When YP (Fm-3m) is measured, the volume is 22.57 Å³/atom (diffraction). Within DFT (PBE), rock-salt YP is found to have an average volume per atom of 22.8 Å3/atom.
pyrochlore Y2Hf2O7 in Fd-3m (+1% uniaxial strain along [110], other dimensions held) was studied in DFT (PBE), where its calculated VBM–CBM gap equals 3.32 eV.
Measurements on GaP (P63mc) find a band gap of 2.19 eV (nanostructure, film, 10 K, photoluminescence excitation). Within PBE0@PBE, wurtzite GaP in P63mc (+1.6% uniaxial strain along [11-20]) is found to have a calculated minimum direct energy gap of 2.643 eV.
Cu2Ni2Co in #160 (ε_biax = +0.75% in the (0001) plane) was studied in r2SCAN meta-GGA, where its a equals 2.495 Å, its unit cell dimension c equals 30.67 Å, its mass per unit volume equals 9.140 g/cm3, its nearest-neighbor distance averaged over all atoms equals 2.475 Å, its d_min(Cu–first shell) equals 2.491 Å and its distance from Cu to its farthest first-shell neighbor equals 2.547 Å.
Within r2SCAN meta-GGA, Ga6InAlSb8 in #216 (at 0.5 gigapascals) is found to have an average volume per atom of 29.4 Å3/atom.
HfN in Fm-3m (on the lattice of NbN) was studied in r2SCAN meta-GGA, where its electronic DOS in a window of about ±0.2 eV centered on the Fermi energy equals 0.274 states/eV per atom and its average vF equals 11.84 10⁵ m/s.
Within DFT (PBEsol), B2 RuHf in #221 is found to have an electronic DOS in a window of about ±0.2 eV centered on the Fermi energy of 0.234 states/eV per atom, an average vF of 7.144 10⁵ m/s, a GH of 104.7 GPa, an isotropic Young's modulus in the Voigt–Reuss–Hill (VRH) scheme of 270.2 GPa, a c11 of 400.3 GPa and a c12 of 121.9 GPa.
Within DFT-LDA, K2PO3F in #62 (uniaxial strain ε = +2.4% along [100]) is found to have a calculated VBM–CBM gap of 4.35 eV.
Au2InAlSb4 in #16 was studied in PET-OMat-S (machine-learned potential), where its average volume per atom equals 24.7 Å3/atom.
Experiment gives unstrained TiLa2MgO6 (P21/c) a volume of 12.10 Å³/atom (diffraction). Within DFT (PBEsol), double perovskite TiLa2MgO6 (uniaxial strain ε = +1.6% along [100]) is found to have an average volume per atom of 12.1 Å3/atom.
NaLaScNbO6 in C2/m (+3% uniaxial strain along [100]) was studied in DFT (PBEsol) (remark: doubtful), where its mh* (harmonic average over directions) equals 3.524 m_0.
LiBiTeO6 in Imma was studied in HSE06@PBE, where its calculated minimum direct energy gap equals 1.711 eV.